compound, symmetry, case, experimental value, theory, remark, result
Ta₅BaO₈, P4/m, "neutral tantalum vacancy (V_{Ta}) (4-fold site), 28-atom cell, from the pure elements", -, SevenNet-l3i5 (machine-learned potential), -, formation enthalpy 3.1 eV
rock-salt tantalum carbide, -, "rhodium substituting for tantalum (Rh_{Ta}), 1 in 16", -, vdW-DF2, doubtful, energy of substitution 3.6 eV
ferrous sulfate, Pmn2₁, "neutral oxygen vacancy (V_{O}) (site 1 of 3), 24-atom cell", -, MGGAC, not the ground state, total spin moment per cell 16 Bohr magnetons; maximum site-projected spin moment 3.737 Bohr magnetons
Al₅GaP₄As₂, P3m1, -, -, r2SCAN+D3(BJ)-ATM, -, E_f -0.7 eV atom⁻¹
Au₂Ti₂C, R3̄m, "(101̄1)-oriented surface, 7.9 Å film", -, AM05, -, work function φ 3.4 eV
Pd8SbSe2, C2/m, "(100) surface, 13.9 Å film", -, PET-OMAD-S (machine-learned potential), -, surface energy per unit area 0.7 J m-2
BiSnAg₄, F4̄3m, "antimony substituting for bismuth (Sb_{Bi}), 1 in 4", -, optB88-vdW, doubtful: it includes the strain energy of another functional's geometry, energy of substitution 0.2 eV
montroydite (HgO), Pnma, "Cd substituting for Hg, 1 in 16", -, r2SCAN+D3(BJ), -, lattice constant a 6.663 angstrom; b lattice parameter 5.477 angstrom; lattice parameter c 3.516 angstrom; mean distance between the dopant and its 2 nearest neighbours 2.118 angstrom; relative change in volume per atom -1.403 %
Al₃InAs₃Sb, R3m, "(112̄0)-oriented surface, 8.4 Å film", -, hybrid DFT (HSE06), -, ionisation energy 5.5 eV
Zn₃Pt₄ScSr₂, P4̄m2, "neutral scandium vacancy (V_{Sc}), 40-atom cell, from the pure elements", -, MACE-MPA-0 (machine-learned potential), -, formation enthalpy 2.3 eV
strontium nickelate, Pnma, "(001)-oriented surface, 8.0 Å film", -, DFT (r2SCAN), -, total magnetic moment per atom 0.2 μB per atom
CoFe₅, P3̄m1, "(112̄0)-oriented surface, 4.0 Å film", -, DFT (r2SCAN), -, surface energy per unit area 2.6 J m-2
NaCl-type potassium hydride, -, "neutral copper interstitial (Cuᵢ), 32-atom cell, H-rich", -, DFT (r2SCAN), -, formation enthalpy 2.3 eV
Sc₈C₂O, C2/m, "(110)-oriented surface, 11.2 Å film", -, hybrid DFT (HSE06), -, work function φ 3.0 eV
Pt3Al, I4/mcm, "Ga substituting for Al, 1 in 8", -, DFT-PBEsol, -, energy of substitution 1.0 eV
FeF3, I41/amd, "Zn substituting for Fe, 1 in 8", -, PBEsol+DMFT, -, max. long-lived d moment (PM state) 4.796 Bohr magnetons; instantaneous d-shell moment (maximum over sites) 4.815 Bohr magnetons
strontium selenite, Pnma, "iron substituting for selenium (Fe_{Se}), 1 in 8", -, hybrid DFT (HSE06), -, lattice constant a 12.82 angstrom; b lattice parameter 5.599 angstrom; lattice parameter c 4.349 angstrom; mean distance between the dopant and its 3 nearest neighbours 1.726 angstrom; relative change in volume per atom 0.594 %
ordered PtS₀.₅Se₀.₅, P4̄m2, "neutral platinum vacancy (V_{Pt}), 32-atom cell, from the pure elements", -, hybrid DFT (HSE06), doubtful: it includes the strain energy of another functional's geometry, formation enthalpy 2.8 eV
SnMo₂S₆, P3m1, -, -, sX-LDA, -, computed largest spacing between adjacent energy levels near the Fermi level 0.291 eV; computed gap between the highest occupied and lowest unoccupied levels 0.291 eV
Ag₅Cu₃Pd, Imm2, -, -, DFT (r2SCAN), -, mean Ag–neighbor distance (12 nearest neighbors) 2.790 angstrom
Mo₄SSe₆Te, Pm, -, -, r2SCAN+D3(BJ), -, computed largest spacing between adjacent energy levels near the Fermi level 0.816 eV; computed gap between the highest occupied and lowest unoccupied levels 0.816 eV
strontium titanate, R3m, -, SrTiO3 (Pm-3m): volume = 11.91 Å³/atom (diffraction), hybrid DFT (HSE06), -, volume 12 Å^3/atom
BaCF, C2/m, "(010)-oriented surface, 6.5 Å film", -, HISS, -, ionisation energy 5.2 eV
zinc-blende beryllium telluride, -, "rhodium substituting for beryllium (Rh_{Be}), 1 in 27", -, DFT-PBEsol, "doubtful: the moment doesn't fit the electron count, so bands are partly filled on this k-mesh", total spin moment per cell 1.25 Bohr magnetons; maximum site-projected spin moment 0.525 Bohr magnetons